crystal	space group	case	functional	remark	result	expt.
Ta₂Ru₄CoNi	No. 123	uniaxially strained by -2% along [001]	r2SCAN	-	computed energy gap 0.0 eV	-
ZrSiC₂	No. 26	-	MS1	doubtful: it includes the strain energy of another functional's geometry	formation energy -0.1 eV atom⁻¹	-
La₂CdS₄	No. 227	-	revTPSS	-	hole conductivity effective mass (directional harmonic mean) 0.785 m_e	-
Ba₃Al₂O₆	No. 139	-	AM05	-	hole conductivity effective mass (directional harmonic mean) 1.089 m_e	-
Al₂SiO₅	No. 63	at the lattice parameters of Al₂TiO₅	PBEsol	-	incompressibility 152 GPa	unstrained Al2SiO5 (sillimanite, Pnma): bulk modulus 170.8 GPa (single crystal, 298 K, adiabatic)
RhIn₂	No. 140	-	HSE06	-	cell volume per atom 20 Å3/atom	-
Hg6STe5	P3m1	-	Stillinger-Weber (force field)	-	minimum optical phonon frequency ω_min at the Γ point (imaginary modes negative) 18.72 cm^-1	-
TaAg2	Immm	-	r2SCAN	-	cell volume per atom 17 Å3/atom	-
Nb₂Ru	No. 139	-	r2SCAN+rVV10	-	cell volume per atom 17 Å3/atom	-
PbSnO₃	No. 148	pressurized to 10 GPa	vdW-DF2	doubtful: it relaxed to a cell whose proportions differ from the given one's by over 8%	cell volume per atom 15 Å3/atom	PbSnO3 (Fd-3m) at ambient pressure: volume 15.39 Å³/atom (diffraction)
Lu₉Al₃SO₂	No. 164	-	HSE06	-	formation energy -1.1 eV atom⁻¹	-
Mn₁₃Fe₃	No. 38	(100) biaxial strain, ε = +2.4%	MEAM (force field)	-	E_strain 3.992 meV atom⁻¹; average in-plane normal stress (+ tensile, − compressive) 1.885 GPa	-
CrNb₂CN₂	No. 164	-	MACE-MPA-0 (machine-learned potential)	-	Hill shear modulus 115.8 GPa; Young's modulus E in the Hill approximation 300.1 GPa; c11 419.0 GPa; c12 190.2 GPa; c13 167.5 GPa; c33 338.0 GPa	-
ordered Ta₀.₅Nb₀.₅N	No. 25	Pmm2 chemical order, 33% hetero-pairs	SevenNet-0 (machine-learned potential)	-	cell volume per atom 12 Å3/atom	-
Nb₄GaC₂	No. 166	-	PET-MAD-S 1.6 (machine-learned potential)	-	c44 67.75 GPa; isotropic Poisson ratio (VRH) 0.297; polycrystalline longitudinal elastic wave velocity v_l 6.188 km/s; v_t (polycrystal) 3.327 km/s; θ_D from the mean sound velocity 454.6 K	-
CoI3	C2/m	-	HSE06	-	computed energy gap 1.6 eV	-
trigonal Se	-	-	HSE06+D3	-	cell volume per atom 30 Å3/atom	volume 27.10 Å³/atom (diffraction)
Al7P6Sb	Cm	at 0.5 GPa	PBEsol	doubtful	CBM effective mass 0.32 m_e	-
Zr2HfRh3	Immm	-	r2SCAN	-	formation energy -0.9 eV atom⁻¹	-
Mn5Ga2Al	I4/mmm	-	r2SCAN	not the ground state; doubtful: it relaxed to a cell whose proportions differ from the given one's by over 8%	minimum optical phonon frequency ω_min at the Γ point (imaginary modes negative) 142.4 cm^-1	-
ordered TiSi₀.₅Ge₀.₅O₄	No. 119	at the lattice parameters of Zr₂SiGeO₈	ωB97X	-	computed smallest direct gap 8.936 eV; median optical excitation energy 12.52 eV	-
BaZnSb₂	No. 139	at the lattice parameters of BaZnBi₂	r2SCAN	-	mean nearest-neighbour distance 3.133 angstrom; mean first-shell distance at the Sb site 3.246 angstrom	-
Pb₂SnSSe₂	No. 164	-	r2SCAN	doubtful: the gap is so narrow that the bands may be inverted	hole conductivity effective mass (directional harmonic mean) 0.100 m_e	-
Co3Sn4	R-3m	-	SevenNet-l3i5 (machine-learned potential)	-	incompressibility 99 GPa	-
HfCoGe	No. 62	(001) biaxial strain, ε = -1.2%	PBEsol	-	cell volume per atom 15 Å3/atom	-
Pd₃Se₄	No. 227	at the lattice parameters of Mn₃Se₄	LDA	-	electronic DOS in a window of about ±0.4 eV centered on the Fermi energy 0.553 states/eV per atom	-
FeNiP	No. 189	-	WC	-	formation energy -0.5 eV atom⁻¹	-
PdTi	No. 221	pressurized to 16 GPa	HSE03	-	electronic DOS in a window of about ±0.2 eV centered on the Fermi energy 1.004 states/eV per atom; average Fermi velocity 5.078 10⁵ m/s	-
MoW₂Se₃Te₃	No. 156	-	SG4	doubtful: it includes the strain energy of another functional's geometry	formation energy -0.2 eV atom⁻¹	-
LaMgPS	No. 166	-	PET-MAD-S 1.6 (machine-learned potential)	-	cell volume per atom 25 Å3/atom	-
RuIn2	P4/mmm	-	HSE06	-	formation energy -0.2 eV atom⁻¹	-
AuRhO₂	No. 166	under +3.6% shear between [1-100] and [0001]	HSE06	doubtful	computed smallest direct gap 3.001 eV	-